When W6PtAl in Pm-3, no. 200 (+0.5% biaxial strain in the (001) plane) is calculated with revPBE, the calculated band gap is 0.0 eV.
When PbZrO3 in Pm-3m (at 5 GPa) is calculated with revTPSS, the calculated band gap is 2.4 eV.
When CsGaO2 in Fd-3m, no. 227 (at 5 GPa) is calculated with HSE06@PBE, the calculated band gap is 5.2 eV.
When LaLuAl2O6 in P4/mmm, no. 123 is calculated with optB88-vdW, the calculated band gap is 3.2 eV.
When LiNbO3-type LiTaO3 (-1.5% uniaxial strain along [11-20]) is calculated with DFT (r2SCAN), the calculated band gap is 4.3 eV. Measurements on unstrained LiTaO3 (R3c) find an optical gap of 4.64 eV (single crystal, optical absorption).
We ran DFT (PBEsol) on Hf2ZrTiO8 in Pm, no. 6 (-2.4% biaxial strain in the (001) plane, other dimensions held) and found that its calculated band gap is 3.1 eV.
When HfSiO4 in F-43m, no. 216 is calculated with DFT (PBE), the calculated band gap is 4.8 eV. When HfSiO4 (amorphous) is measured, the band gap is 6.0 eV.
When BaHfSi3O9 in P-6c2, no. 188 (+1.6% biaxial strain in the (0001) plane, other dimensions held) is calculated with HSE06@PBE, the calculated band gap is 6.3 eV.
When Y4Pd4AlBi in P4/m (+1.5% uniaxial strain along [100]) is calculated with DFT (PBE), the calculated band gap is 0.0 eV.
We ran HSE06@PBE on Ga2PAs in Pmn21 (+1% biaxial strain in the (001) plane) and found that its calculated band gap is 1.8 eV. Measurements on unstrained GaP0.5As0.5 (alloy, F-43m) find a band gap of 2.05 eV.
When bixbyite Y2O3 is calculated with HSE06@PBE, the calculated band gap is 5.7 eV. Measurements on it find a band gap of 5.6 eV (approximate).
We ran GFN1-xTB (tight binding) on willemite-II Si3N4 in I-43d, no. 220 (+2% biaxial strain in the (001) plane) and found that its calculated band gap is 4.4 eV. Measurements on unstrained Si3N4 (amorphous) find a band gap of 5.0 eV (approximate value).
When SnO2 in P4_2/nmc, no. 137 is calculated with hybrid DFT (HSE06), the calculated band gap is 2.6 eV. In experiments on SnO2 (rutile, P42/mnm), the band gap is 3.8 eV (powder, UV-vis-NIR diffuse reflectance).
We ran r²SCAN+SOC on Cd3GaN in Pm-3m and found that its calculated band gap is 0.0 eV.
When a sheet of MoS2 (on the lattice of TaS2) is calculated with DFT (r2SCAN), the calculated band gap is 0.7 eV.
When SnSiGe2 in P-4m2, no. 115 is calculated with hybrid DFT (HSE06), the calculated band gap is 0.6 eV.